When iridium triantimonide (space group Im-3) (-0.8% uniaxial strain along [111]) is calculated with DFT (PBEsol) (remark: without LO-TO splitting), the highest zone-center phonon is 216 cm⁻¹.
We ran DFT (PBEsol) on digallium pentatelluride (space group I4/m) (remark: without LO-TO splitting) and found that its highest zone-center phonon is 227 cm⁻¹.
We ran PET-OMAD-S+D3(BJ) (machine-learned potential) on antimony telluride (space group R-3m) (-1.5% uniaxial strain along [11-20]) (remark: without LO-TO splitting) and found that its highest zone-center phonon is 165 cm⁻¹. Experimentally, unstrained Sb2Te3 (rhombohedral layered tetradymite type, R-3m) has a highest zone-centre phonon of 165.3 cm⁻¹ (single crystal, 300 K, Raman spectroscopy).
When ordered Si<sub>0.375</sub>Ge<sub>0.625</sub> (space group Pmm2) (+1.5% biaxial strain in the (100) plane, other dimensions held) is calculated with Tersoff (force field) (remark: without LO-TO splitting), the highest zone-center phonon is 471 cm⁻¹.
When ordered Cd<sub>0.5</sub>Zn<sub>0.5</sub>Se<sub>0.5</sub>Te<sub>0.5</sub> (space group Pmm2) (-2.4% biaxial strain in the (100) plane) is calculated with DFT (PBE) (remark: without LO-TO splitting), the highest zone-center phonon is 184 cm⁻¹.
We ran PET-MAD-S 1.6 (machine-learned potential) on Li<sub>2</sub>PdCd (space group Fm-3m) (on the lattice of Li2PdAg) (remark: without LO-TO splitting) and found that its highest zone-center phonon is 442 cm⁻¹.
We ran PBE+D3 on rutile SnO2 (space group P42/mnm) (+3% biaxial strain in the (001) plane, other dimensions held) (remark: without LO-TO splitting) and found that its highest zone-center phonon is 639 cm⁻¹. Measurements on unstrained SnO2 (rutile, P42/mnm) find a highest zone-centre phonon of 782 cm⁻¹ (single crystal, B2g, Raman active).
When NbSiC2 (space group P3m1) is calculated with PET-MAD-S 1.6 (machine-learned potential) (remark: without LO-TO splitting), the highest zone-center phonon is 826 cm⁻¹.
When CuPt-ordered GaP<sub>0.5</sub>As<sub>0.5</sub> (+1.5% biaxial strain in the (11-20) plane, other dimensions held) is calculated with DFT (PBEsol) (remark: without LO-TO splitting), the highest zone-center phonon is 336 cm⁻¹.
We ran SevenNet-l3i5 (machine-learned potential) on Zr2N2O (space group I4/mmm) (remark: without LO-TO splitting) and found that its highest zone-center phonon is 727 cm⁻¹.
When MgZn3Cl8 (space group Immm) is calculated with PET-MAD-S 1.6+D3(BJ) (machine-learned potential) (remark: without LO-TO splitting), the highest zone-center phonon is 338 cm⁻¹.
We ran DFT (PBE) on Na<sub>2</sub>Sn<sub>2</sub>O<sub>5</sub> (space group P4/mmm) (remark: without LO-TO splitting) and found that its highest zone-center phonon is 718 cm⁻¹.
When ZrSi<sub>6</sub>C<sub>5</sub>Ge<sub>2</sub> (space group R3m) is calculated with PET-OMAD-S (machine-learned potential) (remark: without LO-TO splitting), the highest zone-center phonon is 873 cm⁻¹.
We ran DFT (PBEsol) on lead titanate (space group Pm-3m) (on the lattice of PbHfO3) (remark: without LO-TO splitting) and found that its highest zone-center phonon is 389 cm⁻¹. Experiment gives unstrained PbTiO3 (tetragonal, P4mm) a highest zone-centre phonon of 794 cm⁻¹ (single crystal, A1(LO3) mode, Raman).
When PbSiC<sub>2</sub> (space group P3m1) (-1.5% biaxial strain in the (10-10) plane) is calculated with DFT (PBE) (remark: without LO-TO splitting), the highest zone-center phonon is 807 cm⁻¹.
When Li<sub>2</sub>CuSb (space group F-43m) (+2% biaxial strain in the (001) plane, other dimensions held) is calculated with DFT (PBEsol) (remark: without LO-TO splitting), the highest zone-center phonon is 348 cm⁻¹.
When ordered Cs<sub>0.5</sub>Li<sub>0.5</sub>TaO<sub>3</sub> (space group Pmm2) is calculated with DFT (PBEsol) (remark: without LO-TO splitting), the highest zone-center phonon is 911 cm⁻¹.
When ZrSiC<sub>2</sub> (space group R3m) (+3% biaxial strain in the (0001) plane) is calculated with DFT (PBE) (remark: without LO-TO splitting), the highest zone-center phonon is 734 cm⁻¹.
We ran GFN1-xTB (tight binding) on TaSi<sub>4</sub>C<sub>5</sub> (space group P3m1) (remark: without LO-TO splitting) and found that its highest zone-center phonon is 807 cm⁻¹.
When Na6CdI8 (space group Fm-3m) is calculated with PET-OMAD-S (machine-learned potential) (remark: without LO-TO splitting), the highest zone-center phonon is 169 cm⁻¹.
When YInN2 (space group R-3m) is calculated with DFT (PBEsol) (remark: without LO-TO splitting), the highest zone-center phonon is 544 cm⁻¹.
When ω-niobium is calculated with DFT (PBE) (remark: without LO-TO splitting), the highest zone-center phonon is 192 cm⁻¹.
We ran DFT (PBE) on Cs<sub>2</sub>SiCl<sub>3</sub>I<sub>3</sub> (space group R3m) (remark: without LO-TO splitting) and found that its highest zone-center phonon is 372 cm⁻¹.
When hcp iridium (space group P6<sub>3</sub>/mmc) (at 5 GPa) is calculated with MEAM (force field) (remark: without LO-TO splitting), the highest zone-center phonon is 283 cm⁻¹.